{"compound": "L12 Ir3Sc", "method": "r2SCAN", "C44 [GPa]": 179.3, "isotropic Poisson ratio (VRH)": 0.301, "polycrystalline longitudinal sound velocity [km/s]": 4.984, "transverse wave speed cT in a polycrystalline solid [km/s]": 2.659, "Debye temperature derived from elastic moduli [K]": 358.2}
{"compound": "γ-dicalcium silicate", "space_group": "Pnma, orthorhombic", "method": "rigid-ion Morse (force field)", "atomic volume [Å³ per atom]": 14, "observed": "volume = 13.72 Å³/atom (diffraction)"}